MS2 predicts that a sheet of Cr2I2ClBr3 (remark: doubtful) has an electron band mass of 6.75 m_0.
LDA predicts that Ba3SrCl8 (Pm-3m) has an electron band mass of 0.44 m_0.
PBEsol predicts that Bi4O4IBr3 (Pm) has an electron band mass of 0.56 m_0.
r2SCAN predicts that a sheet of Mo2SSe3Te4W2 has an electron band mass of 0.50 m_0.
revTPSS predicts that cesium rubidium tin iodide (CsRbSnI6) (No. 216) has an electron band mass of 0.24 m_0.
TPSS gives magnesium zinc cadmium selenide (MgZnCd8Se10) (No. 6) an electron band mass of 0.09 m_0.
PBE+D3(BJ) gives a sheet of hafnium titanium tin sulfide (Hf2TiSnS8) (No. 8) (1-layer) an electron band mass of 0.36 m_0.
LDA predicts that a sheet of rhombohedral molybdenum disulfide (2 layers thick) has an electron band mass of 0.44 m_0.
r2SCAN predicts that lithium sodium carbonate (No. 12) (remark: doubtful) has an electron band mass of 0.69 m_0.
PBEsol predicts that barium calcium tungsten oxide (BaCaW2O8) (No. 82) (remark: doubtful) has an electron band mass of 2.01 m_0.
PBEsol gives O4SiSn (No. 14) an electron band mass of 0.29 m_0.
LDA predicts that Al4As2PSb (No. 6) (remark: doubtful) has an electron band mass of 0.28 m_0.
Experimentally, CdIn2S4 (Fd-3m) has an electron mass of 0.19 m_e (single crystal, density-of-states mass from Seebeck and Hall measurements). rSCAN predicts that CdIn2S4 (I-4) has an electron band mass of 0.21 m_0.
PBE predicts that Al8As4In2P5Sb (No. 8) has an electron band mass of 0.35 m_0.
PBE+D3(BJ) gives Sb4S3Te3 (Cm) (remark: doubtful: the gap is so narrow that the bands may be inverted) an electron band mass of 0.19 m_0.
LAK predicts that scandium aluminum indium oxide (Sc2AlInO6) (No. 146) has an electron band mass of 0.50 m_0.
r2SCAN predicts that LiS2Sb (No. 11) has an electron band mass of 0.42 m_0.
PBEsol gives Al2As4In3Sb (No. 8) an electron band mass of 0.03 m_0.
GLLB-SC gives CdHgZnTe3 (Cm) an electron band mass of 0.04 m_0.
LDA gives a sheet of TiSn2S6 (C2/m) (1 layer) an electron band mass of 0.69 m_0.
PBE+D3(BJ) gives GeO4Si (No. 5) an electron band mass of 0.65 m_0.
r2SCAN predicts that indium gallium aluminum arsenide (In2GaAl2As5) (No. 160) has an electron band mass of 0.07 m_0.
PBEsol predicts that rubidium potassium nickel fluoride (RbKNiF6) (No. 216) has an electron band mass of 2.90 m_0.
LAK gives magnesium cadmium zinc oxide (Mg2CdZnO4) (No. 160) an electron band mass of 0.30 m_0.
LDA gives a sheet of BiSb3Se2Te4 (No. 8) (1-layer) an electron band mass of 0.10 m_0.
PBEsol predicts that Cd3Se2Te2Zn (No. 38) has an electron band mass of 0.05 m_0.
PBEsol gives In4SSe3 (No. 6) an electron band mass of 0.17 m_0.
LDA predicts that Cs3Rb3Cl3IBr2 (Cmm2) has an electron band mass of 0.29 m_0.
r2SCAN predicts that GeN8Si4Sn (No. 6) has an electron band mass of 0.45 m_0.
PBEsol+D3 gives magnesium zinc cadmium oxide (MgZnCd2O4) (No. 38) an electron band mass of 0.15 m_0.
PBEsol predicts that BrCl2Ge3I6Rb3 (No. 8) has an electron band mass of 0.09 m_0.
PBE predicts that lutetium aluminum gallium oxide (Lu2AlGaO6) (No. 8) has an electron band mass of 0.37 m_0.